First-principles data

Compound, Symmetry, System, Method, Remark, Average volume per atom [Å^3/atom], observed
AlSb, F-43m, -1.5% biaxial strain in the (001) plane, DFT-LDA, -, 28.4, unstrained AlSb (F-43m): volume = 28.86 Å³/atom (diffraction)
Hf2TiC2N, P-3m1, -, MACE-MPA-0 (machine-learned potential), -, 11.5, -
TaWN2, Amm2, -, DFT (PBEsol), -, 10.4, -
CsCuCl3, P63/mmc, -, PET-OMat-S (machine-learned potential), -, 27.9, CsCuCl3 (P6122): volume = 26.94 Å³/atom (diffraction)
In2AlN3, P-3m1, +2.4% strain applied along the [11-20] axis, DFT (PBEsol), -, 11.3, -
rock-salt hafnium(IV) carbide, Fm-3m, -, DFT (PBEsol), -, 12.2, -
HfNiGeSi, Pmn21, -2.4% (010) biaxial strain, SevenNet-0 (machine-learned potential), doubtful: it relaxed to a cell whose proportions differ from the given one's by over 8%, 15.7, -
Li5AgCl6, C2/m, -, PET-OMAD-S+D3(BJ) (machine-learned potential), -, 16.2, -
Sn2GeSi, Pmm2, +1.5% biaxial strain in the (100) plane, GFN1-xTB (tight binding), -, 28.0, -
8H-zinc(II) sulfide, -, -0.5% (10-10) biaxial strain, DFT (PBE), -, 20.0, "unstrained ZnS (8-layer polytype, P63mc): volume = 19.71 Å³/atom (diffraction)"
hafnium zirconate (HfZrO4), P-4m2, +1.6% (001) biaxial strain, DFT-LDA, -, 11.0, -
Ge2InSbTe5, R3m, -, r2SCAN+rVV10, -, 30.0, -
FeNiSi2, Pmn21, -4.5% (001) biaxial strain, DFT (PBEsol), -, 11.0, -
Pb3ZrO5, I4/mcm, under 1.5 GPa pressure, SevenNet-l3i5 (machine-learned potential), -, 16.7, -
AlBNAs, R3m, at 0.5 GPa, rev-vdW-DF2, -, 12.8, -
Ti3Mo3Ge5, Cm, -, PET-OMAD-S (machine-learned potential), -, 17.4, -
VTiCN, P4/mmm, +2% strain applied along the [001] axis, PET-OMAD-S (machine-learned potential), -, 9.2, -
Si2GeC, P-4m2, +1.6% strain applied along the [110] axis, PET-OMat-S (machine-learned potential), -, 15.4, -
La3Ni4Si4, Immm, +0.5% (001) biaxial strain, PET-MAD-S 1.6 (machine-learned potential), -, 18.5, -
NaAsTe2, P4/mbm, -, DFT (PBEsol), -, 26.5, -
B3 titanium(IV) carbide, -, -, GFN1-xTB (tight binding), -, 12.0, TiC (Fm-3m): volume = 10.13 Å³/atom (diffraction)
Ni4SiGe3, Pm, -, DFT (PBE), -, 13.4, -
Ti2IrCo2Al, Amm2, +0.75% (100) biaxial strain, vdW-DF-cx, -, 13.4, -
lithium tetrathiophosphate (Li3PS4), I-42m, under 5 GPa pressure, DFT (PBE), -, 17.8, -
Cd2ZnS2Se, Imm2, +1% strain applied along the [100] axis, DFT (PBEsol), -, 24.0, -
Pr2Co4Ni3B3, P6/mmm, -, DFT (PBE), -, 12.3, -
Hf2TiVO8, C2/m, -2.4% biaxial strain in the (001) plane, PET-OMat-S (machine-learned potential), -, 11.4, -
Tl2Ga2SeTe3, Fmm2, -, PET-MAD-S 1.6 (machine-learned potential), -, 30.6, -
Sr2PbSnO6, P4/mmm, -, SevenNet-0 (machine-learned potential), -, 14.8, -
Si6CGe5, P3m1, -3% (0001) biaxial strain, DFT (PBEsol), -, 18.7, -
ScSbSe3, Cm, under 1 GPa pressure, PET-OMat-S+D3(BJ) (machine-learned potential), -, 23.0, -
Sn3Ge3Si4, Imm2, +1.5% uniaxial strain along [010], DFT-LDA, -, 24.0, -